Computed values

Formula & Space group & System & Method & Volume [Å3/atom] & measured \\
\hline
ordered CoNiGe0.5Si1.5 & Pm & -0.5% (001) biaxial strain & PET-OMat-S (machine-learned potential) & 12.3 & - \\
CaZrO2I2 & P4mm & - & SevenNet-0+D3(BJ) (machine-learned potential) & 21.7 & - \\
SnZrO3 & Pm-3m & starting symmetry: Pmmm & SevenNet-l3i5 (machine-learned potential) & 14.8 & - \\
GeO2 & P41212 & at 6 GPa & LDA & 10.7 & GeO2 (P42/mnm) at ambient pressure: volume = 9.21 Å³/atom (diffraction) \\
V3Pd2O9 & Cc & - & PBE+U & 13.5 & - \\
CsTlCl3 & Fm-3m & +1% strain applied along the [110] axis & LDA & 31.9 & - \\
Ni7Ge2Si2 & P3m1 & - & PBEsol & 11.6 & - \\
alpha-LiGaO2 & - & -1.5% strain applied along the [0001] axis & PET-OMat-S (machine-learned potential) & 9.1 & unstrained LiGaO2 (Pna21): volume = 10.75 Å³/atom (diffraction) \\
Ta2W2MoN5 & C2 & at 2 GPa & PBEsol & 10.2 & - \\
Sc2AlBN4 & Cm & - & PBEsol & 11.0 & - \\
Pb3SnF10 & Pmmm & - & PET-MAD-S 1.6 (machine-learned potential) & 13.9 & - \\
ordered Sc0.625Al0.375N & R-3m & - & PBEsol & 10.1 & - \\
CdZn3S4 & Cm & at 12 GPa & PET-MAD-S 1.6 (machine-learned potential) & 18.4 & - \\
In4SiO8 & C2/m & external pressure of 3 GPa & PBEsol & 12.4 & - \\
Mn2PBr & Cm & -2% strain applied along the [100] axis & PBE & 19.7 & - \\
ordered Ge0.3125Si0.6875 & Pm & +0.5% (001) biaxial strain & MACE-MPA-0 (machine-learned potential) & 21.4 & - \\